[r²SCAN] calcium acetylide (CaC₂) (space group I4/mmm), +2.4% biaxial (100) strain at constant perpendicular cell length: lowest optical phonon frequency at Γ (imaginary shown as negative) = 221.0 cm⁻¹
[GGA-PBEsol] pyrite-type MgTe2 (space group Pa-3): cell volume per atom = 28.6 A^3/atom [experiment: volume 28.89 Å³/atom (diffraction)]
[GFN1-xTB (tight binding)] osbornite (titanium mononitride), ε_[110] = -3.6%, uniaxial: E(ε) − E(0) = 10.61 meV per atom, uniaxial stress (tension positive) = -10.83 GPa
[GW (G0W0 from PBE)] Al2 In1 N4 Sc1 (space group P4mm): theoretical energy band gap = 1.87 eV
[GGA-PBEsol] Mo2 Ru1 W1 (space group Fm-3m): theoretical energy band gap = 0.00 eV
[PBE+D3(BJ)] 1T-tin(IV) sulfide, -1% (0001) biaxial strain: single-crystal elastic constant C13 = 13.90 GPa, single-crystal elastic constant C33 = 31.46 GPa, single-crystal elastic constant C44 = 10.47 GPa, E(ε) − E(0) = 2.286 meV per atom, Voigt-Reuss-Hill Poisson ratio ν_VRH = 0.242 [experiment: unstrained SnS2 (2H (also labelled 1T), trigonal berndtite, P-3m1): C33 39 GPa (single crystal, 295 K, rho*v_L^2 from time-domain Brillouin scattering velocity)]
[HSE06@PBE] magnesium aluminum oxide spinel (space group Fd-3m), at 1.5 GPa: theoretical energy band gap = 7.14 eV
[GW (G0W0 from PBE)] Cu1 Li2 Sb1 (space group F-43m), ε_[111] = -1%, uniaxial: theoretical energy band gap = 0.68 eV
[GGA-PBE] Mg2 N2 Sr1 (space group P-3m1), +1.6% biaxial (0001) strain at constant perpendicular cell length: electron effective mass m* = 0.15 m_e
[PBE+D3] disodium selenide (Na₂Se) (space group Fm-3m), using the Na₂S cell parameters: electron effective mass m* = 0.24 m_e
[DFT-LDA] calcium dichloride (CaCl₂) (space group Fm-3m): directionally averaged hole effective mass (harmonic mean) = 0.838 m_e, polycrystalline shear modulus in the Voigt-Reuss-Hill approximation = 17.20 GPa, isotropic Young's modulus in the Voigt–Reuss–Hill (VRH) scheme = 46.31 GPa, single-crystal elastic constant C11 = 106.1 GPa, single-crystal elastic constant C12 = 22.01 GPa
[PW91] half-Heusler hafnium nickel stannide, at 8 GPa: theoretical direct gap E_g,dir = 1.106 eV